Simulation summary

Within r2SCAN+D3(BJ)-ATM, YHfPdCu (F-43m) is found to have an electronic DOS in a window of about ±0.2 eV centered on the Fermi energy of 0.681 states/eV per atom and an average band velocity magnitude at EF of 3.883 10⁵ m/s.

HfZrMoCu (F-43m) (on the lattice of HfZrMoIr) was studied in HSE06, where its lowest optical phonon frequency at Γ (imaginary shown as negative) equals 153.7 cm⁻¹.

Ba2BO3Br (P-3m1) was studied in HSE06, where its lattice parameter a equals 5.517 angstrom, its unit-cell parameter c equals 11.14 angstrom, its density ρ equals 4.673 g/cm3, its nearest-neighbor distance averaged over all atoms equals 2.041 angstrom and its avg. distance from Br to its 5 NNs equals 3.408 angstrom. Measurements on it find a = 5.516, c = 11.019 Å.

Ni2HfSi2 (I4/mmm) (pressurized to 10 GPa) was studied in LDA, where its calculated energy band gap equals 0.0 eV.